First-principles data

PBE+U predicts that AgGaMnO4 in Cmcm has an average volume per atom of 12 Å³ per atom.
PBEsol predicts that B2 CoFe in #221 has an average volume per atom of 11 Å³ per atom. In experiments on it, the volume is 11.66 Å³/atom (diffraction).
PET-OMat-S (machine-learned potential) predicts that gallium niobate in #12 (+1.5% isotropic strain within the (010) plane) has an average volume per atom of 13 Å³ per atom. In experiments on unstrained GaNbO4 (C2), the volume is 12.59 Å³/atom (diffraction).
LDA predicts that Cs$_{2}$F$_{6}$FeTl in #225 has an average volume per atom of 18 Å³ per atom.
MACE-MPA-0 (machine-learned potential) predicts that AuCu$_{2}$Ni$_{6}$Sn$_{3}$ in #71 has an average volume per atom of 14 Å³ per atom.
rVV10 predicts that MoSe$_{8}$SnZr$_{2}$ in #10 has an average volume per atom of 26 Å³ per atom.
PBE+D3(BJ) predicts that B$_{2}$NP in #187 has an average volume per atom of 13 Å³ per atom.
PET-OMat-S (machine-learned potential) gives Cd3ZnTe2Se2 in Cmm2 (+0.5% biaxial strain in the (010) plane) an average volume per atom of 32 Å³ per atom.
PBE+D3(BJ) predicts that hafnium pentatelluride in #63 (+1% isotropic strain within the (010) plane) has an average volume per atom of 32 Å³ per atom. Experimentally, unstrained HfTe5 (Cmcm) has a volume of 32.95 Å³/atom (diffraction).
PW91 predicts that As$_{2}$CdPt in #160 has an average volume per atom of 25 Å³ per atom.
PBEsol predicts that Al$_{3}$As$_{2}$Sb in #8 (+3% isotropic strain within the (001) plane) has an average volume per atom of 26 Å³ per atom.
PET-OMat-S+D3(BJ) (machine-learned potential) gives ordered Zn$_{0.5}$Hg$_{0.5}$Cl$_{2}$ in #115 an average volume per atom of 26 Å³ per atom.
optB88-vdW predicts that IrGe in Pnma (-0.5% biaxial strain in the (001) plane) has an average volume per atom of 16 Å³ per atom. Measurements on unstrained IrGe (Pnma) find a volume of 15.37 Å³/atom (diffraction).
PBEsol predicts that Cd$_{2}$MgS$_{4}$Zn in #156 (+1% isotropic strain within the (0001) plane) has an average volume per atom of 23 Å³ per atom.
WC gives KMgP in P4/nmm an average volume per atom of 25 Å³ per atom.
MACE-MPA-0 (machine-learned potential) gives tetragonal CuMgO2 in I41/amd an average volume per atom of 10 Å³ per atom.
PBEsol gives AlGaO$_{3}$ in #8 (-1.5% [001] uniaxial strain) an average volume per atom of 10 Å³ per atom.
SevenNet-0 (machine-learned potential) predicts that BiKO$_{6}$Ti$_{2}$ in #121 has an average volume per atom of 12 Å³ per atom.
PBEsol predicts that N$_{2}$NbZr in #123 has an average volume per atom of 11 Å³ per atom.
PBE gives sodium hexafluorophosphate in #225 an average volume per atom of 16 Å³ per atom. In experiments on it, the volume is 13.79 Å³/atom (diffraction).
MACE-MPA-0 (machine-learned potential) gives WC-type molybdenum monocarbide an average volume per atom of 10 Å³ per atom.
CHGNet 0.3.0 (machine-learned potential) predicts that KLaO$_{4}$Ti in #129 (-2% isotropic strain within the (001) plane) has an average volume per atom of 14 Å³ per atom. Experiment gives unstrained KLaO4Ti (P4/nmm) a volume of 14.20 Å³/atom (298 K, diffraction).
PBE+D3(BJ) predicts that trigonal ReWS2Se2 in P3m1 has an average volume per atom of 18 Å³ per atom.
PET-OMAD-S (machine-learned potential) predicts that GaIn$_{2}$P$_{3}$ in #44 (-1.6% [010] uniaxial strain) has an average volume per atom of 23 Å³ per atom.
PBEsol predicts that RbTeTl in #62 has an average volume per atom of 41 Å³ per atom.
LDA gives ilmenite-type magnesium metastannate in #148 an average volume per atom of 11 Å³ per atom.
PBEsol gives BaO$_{6}$PbSrZr in #216 an average volume per atom of 15 Å³ per atom.
PET-OMat-S (machine-learned potential) predicts that AgPt$_{2}$Zn in #123 has an average volume per atom of 16 Å³ per atom.
PBEsol gives Al$_{3}$Ga$_{3}$N$_{5}$P in #8 (+1.5% isotropic strain within the (001) plane) an average volume per atom of 12 Å³ per atom.
PBEsol gives Hf$_{2}$NiSi$_{8}$Ti in #6 an average volume per atom of 15 Å³ per atom.
PBEsol gives Ga2Se3 in R-3c an average volume per atom of 21 Å³ per atom. When Ga2Se3 (Cc) is measured, the volume is 24.56 Å³/atom (diffraction).
PBE predicts that Ag$_{6}$Co$_{6}$NiSi$_{2}$ in #227 has an average volume per atom of 14 Å³ per atom.